First-principles data

Calculations on anatase TiO2 (space group I41/amd) with PBEsol yield a volume of 11.3 Å³ per atom. In experiments on it, the volume is 12.01 Å³/atom (diffraction).
Calculations on CsMg3ZnPAs2 (space group Pmm2) (-1.5% biaxial strain in the (010) plane) with SCAN0 yield a calculated smallest direct gap of 2.480 eV and a median energy of the optical transitions of 5.733 eV.
With r2SCAN+rVV10, we obtain for MoH3F3 (space group R3m) a calculated smallest direct gap of 3.443 eV.
With PBEsol, we obtain for AsAu₂O₈P (space group P4̄, #81) (remark: doubtful) a mean electron mass of 8.47 electron masses.
Calculations on Ga5Al2As4Sb3 (space group R3m) with PET-OMAD-S (machine-learned potential) yield an elastic constant C44 of 29.52 GPa, a Poisson's ratio (Hill average) of 0.261, a Vickers hardness (empirical estimate) of 4.838 GPa, a longitudinal speed of sound in a polycrystal of 4.443 km/s, a transverse speed of sound in a polycrystal of 2.528 km/s and an elastic Debye temperature of 285.1 K.
With MS0, we obtain for TiSeTe (space group P21/m) (on the lattice of HfSeTe) a density of states within about 0.2 eV of the Fermi level of 0.255 states/eV per atom.
Calculations on C₂HfN₂Ti₃ (space group Pmmm, #47) ((001) biaxial strain, ε = +0.5%) with PBEsol yield a density of states within about 0.2 eV of the Fermi level of 0.292 states/eV per atom, an energy relative to the unstrained cell of 0.934 meV/atom and a mean in-plane stress, positive in tension of 2.975 GPa.
Calculations on Ag2CuSbS4 (space group I-42m) with rMS-RPBEl yield a density of states within about 0.2 eV of the Fermi level of 0.062 states/eV per atom.
Calculations on AlO₃Sb (space group R3m, #160) with vdW-DF-cx (remark: doubtful: it includes the strain energy of another functional's geometry) yield an energy of formation of -2.26 eV per atom.
Calculations on Mg2CdY3Cu3 (space group Amm2) with r2SCAN yield a density of states within about 0.2 eV of the Fermi level of 0.752 states/eV per atom.
With r2SCAN, we obtain for the rubidium cobalt fluoride Rb₂CoF₆ (space group Fm3̄m, #225) (-2.4% strain applied along the [001] axis) a net moment of 0.56 μB per atom.
Calculations on intermetallic Y₃Rh₂Pt (space group P4/mmm, #123) (lattice parameters set to Sc₃Rh₂Pt values) with PBEsol yield an elastic constant C44 of 77.46 GPa, a Poisson's ratio (Hill average) of 0.415, a longitudinal speed of sound in a polycrystal of 5.140 km/s, a transverse speed of sound in a polycrystal of 1.959 km/s and an elastic Debye temperature of 259.5 K.
With PET-MAD-S 1.6 (machine-learned potential), we obtain for Cd₂HgS₂Te (space group Cm, #8) a volume of 28.6 Å³ per atom.
With PET-OMat-S (machine-learned potential), we obtain for intermetallic AgCu₂Al₄ (space group R3̄m, #166) a shear modulus (Hill average) of 28.70 GPa, a Young's modulus (Hill average) of 76.99 GPa, an elastic constant C11 of 108.5 GPa, an elastic constant C12 of 72.94 GPa, an elastic constant C13 of 52.06 GPa and an elastic constant C33 of 160.4 GPa.
With HSE06, we obtain for perovskite potassium tantalate ((110) biaxial strain, ε = -0.5%) a mean electron mass of 0.40 electron masses. In experiments on KTaO3 (Pm-3m), the electron mass is 0.5 m_e (density-of-states, degenerate n-type, Schottky barrier tunnelling).
With vdW-DF, we obtain for TiPt2S2Se4 (space group Cm) (+1.5% shear strain between [100] and [010]) a calculated band gap of 0.52 eV.
With PET-MAD-S 1.6+D3(BJ) (machine-learned potential), we obtain for Cu2CdSiSe4 (space group I-42m) a shear modulus (Hill average) of 23.54 GPa, a Young's modulus (Hill average) of 63.18 GPa, an elastic constant C11 of 87.66 GPa, an elastic constant C12 of 60.66 GPa, an elastic constant C13 of 56.46 GPa and an elastic constant C33 of 79.08 GPa.
Calculations on intermetallic MnFe₂Co₄Pt₂ (space group P3m1, #156) ((0001) biaxial strain, ε = -1%) with HSE06 yield a calculated band gap of 0.00 eV.
Calculations on B4NP2Sb (space group P3m1) with PBEsol yield a volume of 11.7 Å³ per atom.
With r2SCAN, we obtain for intermetallic Cu₂NiSn (space group R3m, #160) (external pressure of 10 GPa) a change in volume of -5.769 %.
Calculations on SbAs5S3Se6 (space group Cm) (-1.5% uniaxial strain along [100]) with r2SCAN+D3(BJ) yield a longest distance from S to its first shell of neighbours of 2.908 Å and a mean transverse strain of 0.453 %.
Calculations on the zinc iridium fluoride ZnIrF₆ (space group R3̄, #148) with LDA yield a volume of 10.9 Å³ per atom.
Calculations on indium sulfide (space group R3̄c, #167) (under +5.4% shear between [112̄0] and [11̄00]) with HSE06 yield a mean electron mass of 0.11 electron masses.
With WC, we obtain for B₂Ba₂MgO₆ (space group R3̄m, #166) a hole mass (harmonic mean over directions) of 1.206 m_e.
With rev-vdW-DF2, we obtain for Ac2SiI2 (space group P-3m1) (+1% biaxial strain in the (0001) plane) a strain normal to the (0001) plane of -0.882 %.
Calculations on intermetallic Ti₆NiAl (space group Pm3̄, #200) ((001) biaxial strain, ε = -0.5%) with r2SCAN yield a density of states within about 0.2 eV of the Fermi level of 1.255 states/eV per atom, an energy relative to the unstrained cell of 0.525 meV/atom and a mean in-plane stress, positive in tension of -1.067 GPa.
Calculations on the zirconium selenide Zr₃Se₂ (space group I4/mmm, #139) (external pressure of 4.5 GPa) with r2SCAN+D3(BJ) yield a density of states within about 0.2 eV of the Fermi level of 0.364 states/eV per atom.
Calculations on GeIr₂Mo₂Si₃ (space group P4mm, #99) with r2SCAN yield a volume of 13.8 Å³ per atom.
With MACE-MPA-0 (machine-learned potential), we obtain for the lanthanum cobalt phosphide LaCo₂P (space group Cmmm, #65) a shear modulus (Hill average) of 52.10 GPa, a Young's modulus (Hill average) of 136.0 GPa, a Poisson's ratio (Hill average) of 0.305, a longitudinal speed of sound in a polycrystal of 4.991 km/s, a transverse speed of sound in a polycrystal of 2.644 km/s and an elastic Debye temperature of 348.9 K.
Calculations on the copper chromium tantalum sulfide Cu₂Cr₃TaS₈ (space group R3̄m, #166) (↑↑ spin arrangement) with HSE06 yield a density of states within about 0.4 eV of the Fermi level of 0.033 states/eV per atom, a spin polarisation near the Fermi level of -19.50 % and a largest spin moment on one atom of 2.762 μB.
Calculations on Ta6NiAl (space group Pm-3) with HSEsol yield a bulk modulus of 209 GPa.
Calculations on In3Se2S (space group P3m1) with rev-vdW-DF2 yield an elastic constant C33 of 32.62 GPa, an elastic constant C44 of 10.08 GPa and a Poisson's ratio (Hill average) of 0.268.